Simulation summary

| crystal | space group | system | method | remark | result | observed |
|---|---|---|---|---|---|---|
| InSiP | R3m | - | HSE | - | calculated band gap Eg 1.53 eV | - |
| C₃I₃N₃ | R3̄c | 1.5 GPa | LDA | - | volume per atom 17.9 Å^3/atom | - |
| Co₃Mn₈Nb | P3m1 | - | r²SCAN | doubtful | magnetization M 1.69 μB/atom | - |
| IrBa₂O₄ | I4/mmm | (100) in-plane biaxial strain of +0.8% | LDA | - | density of states within about 0.2 eV of the Fermi energy 0.539 states/eV per atom | - |
| Mg4SSe2Te | I-42m | - | GGA-PBEsol | - | electron band mass 0.20 m_e | - |
| Sn₄NiPd₂ | R3̄m | - | HSE | - | volume per atom 20.1 Å^3/atom | - |
| C₇F₉N | Fdd2 | - | rVV10 | - | volume per atom 12.4 Å^3/atom | - |
| AgInBi | R3m | - | GGA-PBEsol | - | volume per atom 24.3 Å^3/atom | - |
| Ni₄TiZrHfAs₃P | Pm | (001) in-plane biaxial strain of +1% | MACE-MPA-0 (machine-learned potential) | - | volume per atom 15.5 Å^3/atom | - |
| In3Al3N4As2 | P3m1 | - | GGA-PBEsol | - | volume per atom 16.4 Å^3/atom | - |
| Al₃PtIr₂ | P4/mmm | - | rev-vdW-DF2 | - | density of states within about 0.2 eV of the Fermi energy 0.210 states/eV per atom; Hill shear modulus 90.72 GPa; Young's modulus (Voigt–Reuss–Hill average) 239.1 GPa; stiffness matrix element C11 389.0 GPa; stiffness matrix element C12 111.6 GPa; stiffness matrix element C13 181.1 GPa | - |
| Fe2AuNi4 | Imm2 | - | BEEF-vdW | doubtful: it includes the strain energy of another functional's geometry | heat of formation 0.07 eV atom⁻¹ | - |
| NaHSe (sodium hydrogen selenide) | P2₁/m | - | r²SCAN | - | Hill shear modulus 9.25 GPa; Young's modulus (Voigt–Reuss–Hill average) 24.03 GPa; Poisson's ratio νH in the Hill approximation 0.299; isotropic aggregate VP 3.306 km s⁻¹; polycrystalline shear wave velocity 1.771 km s⁻¹ | - |
| Ba₃P₂O₈ | R3̄m | - | GGA-PBEsol | - | calculated direct gap Eg,dir 5.377 eV | - |
| AgFe₂S₄ | Fd3̄m | - | SevenNet-0 (machine-learned potential) | not the ground state | Hill shear modulus 21.42 GPa; Young's modulus (Voigt–Reuss–Hill average) 60.11 GPa; stiffness matrix element C11 124.4 GPa; stiffness matrix element C12 92.95 GPa; stiffness matrix element C44 26.35 GPa; Poisson's ratio νH in the Hill approximation 0.403 | - |
| FeCsF₆ | R3̄ | - | WC | doubtful | electron band mass 5.40 m_e | - |
| alpha-Ta₃Ge | - | - | GGA-PBEsol | - | stiffness matrix element C33 354.0 GPa; stiffness matrix element C44 70.24 GPa; Poisson's ratio νH in the Hill approximation 0.335; isotropic aggregate VP 4.598 km s⁻¹; polycrystalline shear wave velocity 2.292 km s⁻¹; Debye characteristic temperature from elastic data 297.8 K | - |
| CaCu₂GeS₂Te₂ | P1 | - | SevenNet-l3i5 (machine-learned potential) | - | volume per atom 24.6 Å^3/atom | - |
| C₃H₆CrN₂O₆ | P2₁/m | - | MS1 | doubtful | direction-averaged hole mass mh (harmonic mean) 5.396 m_e | - |
| TaVP2O10 | P4mm | at 2 GPa | HSE06+BSE | - | binding energy of the lowest zero-momentum exciton 1.037 eV; lowest optically allowed excitonic transition energy 2.609 eV | - |
| Ni₂Pt₂GeSi₃ | Pm | - | GGA-PBEsol | - | volume per atom 13.6 Å^3/atom | - |
| Pd₃Ta | Pmmn | - | GGA-PBEsol | - | density of states within about 0.2 eV of the Fermi energy 0.533 states/eV per atom; Hill shear modulus 82.95 GPa; Young's modulus (Voigt–Reuss–Hill average) 222.8 GPa; Poisson's ratio νH in the Hill approximation 0.343; isotropic aggregate VP 4.997 km s⁻¹; polycrystalline shear wave velocity 2.444 km s⁻¹ | - |
| ordered Hf₀.₇₅Zr₀.₂₅O₂ | P4̄m2 | (001) in-plane biaxial strain of -1% | GLLB-SC | - | electron band mass 1.15 m_e | - |
| Zn₂CuMgSe₄ | I4̄2m | +1% [100] uniaxial strain | r²SCAN | doubtful: the average over energy may be far from the value at the Fermi level itself, and can even change the other way | density of states within about 0.2 eV of the Fermi energy 0.656 states/eV per atom | - |
| Ni₂SiO₄ (nickel orthosilicate) | Fd3̄m | -1% [111] uniaxial strain | HSE | - | volume per atom 9.3 Å^3/atom | unstrained Ni2SiO4 (Fd-3m): volume 9.30 Å³/atom (293 K, diffraction) |
| PdRh₂Ir₄Cr | P4̄m2 | - | r2SCAN-L | - | magnetization M 0.08 μB/atom | - |
| Ir₂VTa | I4/mmm | - | GGA-PBEsol | - | volume per atom 14.6 Å^3/atom | - |
| tetragonal molybdenum digermanide | - | - | MACE-MPA-0 (machine-learned potential) | - | volume per atom 15.7 Å^3/atom | MoGe2 (Pnma): volume 15.65 Å³/atom (diffraction) |
| YLiO₂ | P4/nmm | - | GGA-PBEsol | - | lattice parameter a 3.313 angstrom; unit cell dimension c 8.885 angstrom; ρ 4.355 g/cm3; average nearest-neighbor distance 2.060 angstrom | YLiO2 (phase not stated): density 4.12 g/cm³ |
| SnZrS₄ | P4̄m2 | -1% [001] uniaxial strain | GGA-PBEsol | - | energy relative to the unstrained structure 0.360 meV atom⁻¹; uniaxial tensile stress (negative in compression) -0.462 GPa | - |
| NbZr₄N₄ | I4/m | - | PET-OMAD-S (machine-learned potential) | - | lowest zone-center optical phonon frequency (negative if imaginary) 117.7 1/cm | - |
| Al₅NbTi₆ | P2/m | 4 GPa | BLYP | - | calculated band gap Eg 0.00 eV | - |